Formula  Symmetry  System  Theory  Remark  Result  experimental value
NiAl  P6/mmm  -  DFT (LDA)  -  unit cell dimension a 4.846 Å; cell parameter along the c axis 3.935 Å; ρ 5.332 g/cm3; mean nearest-neighbour distance 2.416 Å; minimum interatomic distance 2.414 Å  NiAl (CsCl type (B2), Pm-3m): density 5.91 g/cm³ (theoretical density)
Sn2Si4C5Ge  Cm  -  DFT (r2SCAN)  -  unit cell dimension a 12.64 Å; b-axis lattice constant 3.342 Å; cell parameter along the c axis 8.067 Å  -
cubic Li₃Ag  Fm3̄m, #225  -  DFT-PBEsol  -  unit cell dimension a 6.398 Å  a = 6.515 Å (X-ray powder diffraction)
orthorhombic silica  Pna2₁, #33  -  DFT-PBE  -  unit cell dimension a 5.137 Å; b-axis lattice constant 7.130 Å; cell parameter along the c axis 5.097 Å; ρ 2.138 g/cm3; mean nearest-neighbour distance 1.625 Å; minimum interatomic distance 1.625 Å  SiO2 (hexagonal): density 2650 kg/m³ (298 K)
tetragonal WIrO₆  P4/mmm, #123  -  DFT-PBE  -  unit cell dimension a 5.387 Å; cell parameter along the c axis 3.802 Å  -
ilmenite-type LiNbO3  R-3  Hf substituting for Nb, 1 in 8  DFT-PBEsol  -  unit cell dimension a 5.215 Å; cell parameter along the c axis 14.15 Å; avg. dopant–NN distance (6 neighbors) 2.071 Å; change in average atomic volume 0.803 %  -
monoclinic scandium(III) sulfide  C2/m, #12  -  DFT-PBEsol  -  unit cell dimension a 6.318 Å; b-axis lattice constant 10.93 Å; cell parameter along the c axis 6.293 Å  -
monoclinic Pb₆S₃SeTe₂  P2/m, #10  -  DFT-PBE  -  unit cell dimension a 7.642 Å; b-axis lattice constant 4.411 Å; cell parameter along the c axis 10.81 Å  -
Ru3CoNi4  P2/m  Pt substituting for Ni (next to 4 Ni and 8 Ru), 1 in 16  DFT-PBEsol  -  unit cell dimension a 4.460 Å; b-axis lattice constant 2.536 Å; cell parameter along the c axis 8.442 Å; avg. dopant–NN distance (12 neighbors) 2.605 Å; change in average atomic volume 1.515 %  -
GeCr₂SiSe₆  -  In_Si center in a sheet, 1 in 4  DFT-PBE  -  unit cell dimension a 6.377 Å; distance between the outermost atomic planes 3.411 Å; avg. dopant–NN distance (4 neighbors) 2.602 Å; areal strain based on area per atom 1.782 %  -
rhombohedral Li₂TaNbO₆  R3, #146  Na_Li center (site 1 of 2), 1 in 8  DFT-PBE  -  unit cell dimension a 5.246 Å; cell parameter along the c axis 13.95 Å; avg. dopant–NN distance (6 neighbors) 2.340 Å; change in average atomic volume 2.204 %  -
ScGaN2  R-3m  Si substituting for N, 7.14% Si  DFT-PBE  -  unit cell dimension a 3.234 Å; cell parameter along the c axis 15.17 Å; avg. dopant–NN distance (6 neighbors) 2.551 Å; change in average atomic volume 7.548 %  -
wurtzite AlP  P63mc  S substituting for P, 25% S  DFT-PBE  -  unit cell dimension a 3.965 Å; cell parameter along the c axis 6.122 Å; avg. dopant–NN distance (4 neighbors) 2.382 Å; change in average atomic volume -0.125 %  -
monoclinic MnFe₂Co  P2/m, #10  Ni_Fe center, 12.5% Ni  DFT-PBE  -  unit cell dimension a 2.467 Å; b-axis lattice constant 4.014 Å; cell parameter along the c axis 4.704 Å; avg. dopant–NN distance (8 neighbors) 2.474 Å; change in average atomic volume 0.683 %  -
tetragonal HfZrSi₂O₈  I4̄, #82  Ge_Si center (site 1 of 2), 1 in 4  DFT-PBE  -  unit cell dimension a 4.796 Å; cell parameter along the c axis 10.59 Å; avg. dopant–NN distance (4 neighbors) 1.777 Å; change in average atomic volume 1.735 %  -
tetragonal CsErSe₄  P4/nbm, #125  -  DFT-PBEsol  not the ground state  unit cell dimension a 6.134 Å; cell parameter along the c axis 8.989 Å; ρ 6.050 g/cm3; mean nearest-neighbour distance 2.699 Å; minimum interatomic distance 2.403 Å  -
TaSiC2  P63mc  -  DFT-PBEsol  -  unit cell dimension a 3.204 Å; cell parameter along the c axis 10.98 Å  -
trigonal GaAl₅N₆  P3m1, #156  Mg_Al center (site 3 of 5), 1 in 20  DFT-PBEsol  -  unit cell dimension a 3.131 Å; cell parameter along the c axis 15.14 Å; avg. dopant–NN distance (4 neighbors) 2.031 Å; change in average atomic volume 0.940 %  -
cobalt  -  (0001)-cut slab, about 8 Å thick  DFT-PBEsol  -  unit cell dimension a 2.452 Å; mean nearest-neighbour distance 2.384 Å; distance between the outermost atomic planes 5.875 Å  -
phosphorus  -  Ge_P center in a sheet, 1 in 32  DFT (r2SCAN)  -  unit cell dimension a 3.290 Å; distance between the outermost atomic planes 1.311 Å; avg. dopant–NN distance (3 neighbors) 2.321 Å; areal strain based on area per atom 1.405 %  -
face-centered cubic ruthenium  -  -  DFT-PBEsol  -  unit cell dimension a 3.769 Å; ρ 12.54 g/cm3; mean nearest-neighbour distance 2.665 Å; minimum interatomic distance 2.665 Å  Ru (P63/mmc): density 12.2 g/cm³ (at STP)
monoclinic NbWS₃Se  Cm, #8  -  PBE+D3(BJ)  -  unit cell dimension a 24.94 Å; b-axis lattice constant 3.264 Å; cell parameter along the c axis 5.660 Å; ρ 6.677 g/cm3; mean nearest-neighbour distance 2.439 Å; conventional unit cell angle β 102.7 degrees  -
Si3C5  P-43m  N substituting for Si, 1 in 12  DFT-PBE  -  unit cell dimension a 4.162 Å; avg. dopant–NN distance (4 neighbors) 1.640 Å; change in average atomic volume -3.219 %  -
WMoO6  P4cc  -  DFT (r2SCAN)  -  unit cell dimension a 5.180 Å; cell parameter along the c axis 8.082 Å  -